NaInSe2 in R-3m, under uniaxial strain of +1.2% in the [1-100] direction; DFT-PBE; theoretical smallest direct gap 1.282 eV
zirconium oxide (ZrO2) in Pca21, under uniaxial strain of -3% in the [010] direction; HSE06@PBE; theoretical smallest direct gap 5.884 eV [experiment: unstrained ZrO2 (monoclinic, P21/c): smallest direct gap = 5.3 eV (electron energy loss spectroscopy)]
K3Au3Sb2 in R-3m; MS2; theoretical smallest direct gap 1.180 eV
Mg3ZnO4 in Pm-3m, under uniaxial strain of +2.4% in the [111] direction; GW (G0W0 from PBE); theoretical smallest direct gap 5.243 eV